Simulation summary

crystal & space group & case & functional & remark & result & observed \\
\hline
GaIn$_{3}$SbAs$_{3}$ & Pmm2, no. 25 & - & MACE-MPA-0 (machine-learned potential) & - & volume 30 Å³ per atom & - \\
B2 ZnCu & - & - & PET-OMat-S (machine-learned potential) & without LO-TO splitting & top optical phonon 195 cm⁻¹ & - \\
Mo$_{2}$S$_{3}$Se & P3m1, no. 156 & - & r2SCAN+rVV10 & - & volume 19 Å³ per atom & - \\
SnGe$_{3}$S$_{2}$Se$_{2}$ & Pm, no. 6 & - & PBEsol0 & - & computed band gap 1.9 eV & - \\
SnMoS$_{4}$ & - & atomically thin sheet, at the lattice parameters of ZrSnS$_{4}$ & DFT (PBE) & doubtful & density of states within about 0.2 eV of the Fermi level 0.409 states/eV per atom & - \\
GaSrGeH & P3m1, no. 156 & (10$\bar{1}$0) in-plane biaxial strain of +2% & GW (G₀W₀@LDA) & doubtful: the step to a band edge, which was taken from another method's bands, may not hold here & computed smallest direct gap 0.455 eV & - \\
ZrSi7C4Ge4 & P3m1 & - & GFN1-xTB (tight binding) & - & density of states within about 0.4 eV of the Fermi level 0.415 states/eV per atom & - \\
TiZrPb$_{2}$O$_{6}$ & P4mm, no. 99 & (001) in-plane biaxial strain of -1% & PET-OMat-S (machine-learned potential) & - & energy relative to the unstrained cell 1.067 meV/atom; mean in-plane stress, positive in tension -1.093 GPa & - \\
tiemannite (HgSe) & - & - & DFT-LDA & - & volume 28 Å³ per atom & volume 27.98 Å³/atom (diffraction) \\
GeC$_{3}$O$_{8}$ & C2, no. 5 & - & DFT (PBEsol) & - & volume 9 Å³ per atom & - \\
Hf11VO24 & Pmm2 & - & DFT (PBE) & - & volume 11 Å³ per atom & - \\
BaSi & Cmcm, no. 63 & (001) in-plane biaxial strain of +1.5% & DFT (PBE) & - & volume 33 Å³ per atom & unstrained BaSi (Cmcm): volume 30.97 Å³/atom (diffraction) \\
Ni$_{3}$Pt$_{2}$Fe & P4/mmm, no. 123 & - & DFT (PBEsol) & - & net moment 0.9 μB per atom & - \\
rock-salt ThC & Fm-3m & - & rVV10 & - & bulk modulus 133 GPa & bulk modulus 147 GPa (for a composition of about ThC₀.₉₅, at 300 K, by x-ray diffraction under pressure, on a powder) \\
SiO$_{2}$ & I4$_{1}$/amd, no. 141 & (100) in-plane biaxial strain of +4.5% & revPBE & - & volume 9 Å³ per atom & unstrained SiO2 (P3221): volume 12.57 Å³/atom (diffraction) \\
zinc-blende GaP & F$\bar{4}$3m, no. 216 & - & PBE+D3(BJ) & - & volume 20 Å³ per atom & volume 20.24 Å³/atom (diffraction) \\
cubic ZrC & - & +4.5% strain applied along the [001] axis & DFT (PBE) & - & volume 13 Å³ per atom & unstrained ZrC (Fm-3m): volume 12.98 Å³/atom (298 K, diffraction) \\
Cd6 S1 Se1 Te4 & P3, #143 & +1.2% axial strain in the [1-100] direction & PBE0@PBE & - & computed smallest direct gap 1.783 eV & - \\
alpha-Fe$_{2}$O$_{3}$ & R$\bar{3}$c, no. 167 & (0001) in-plane biaxial strain of +4.5% & MACE-MPA-0 (machine-learned potential) & - & energy relative to the unstrained cell 44.26 meV/atom; mean in-plane stress, positive in tension 15.00 GPa & - \\
CaSi & Cmcm, no. 63 & at the lattice parameters of SrSi & DFT (PBE) & - & mean distance to the nearest neighbour 2.885 Å; mean distance from the Ca site to its 15 nearest neighbours 3.657 Å & - \\
MoCrN$_{2}$ & P6$_{3}$/mmc, no. 194 & P$\bar{3}$m1 chemical order, 25% hetero-pairs & MACE-MPA-0 (machine-learned potential) & - & energy relative to the P3m1 order with 12% unlike pairs 5.331 meV/atom & - \\
Al$_{2}$InScO$_{6}$ & R3, no. 146 & - & MACE-MPA-0 (machine-learned potential) & - & volume 11 Å³ per atom & - \\
tetragonal CdP$_{2}$ & - & - & DFT (PBEsol) & - & energy of formation -0.1 eV per atom & - \\
Al$_{3}$PAs$_{2}$ & I$\bar{4}$m2, no. 119 & - & HSE06@PBE & - & computed smallest direct gap 2.506 eV & - \\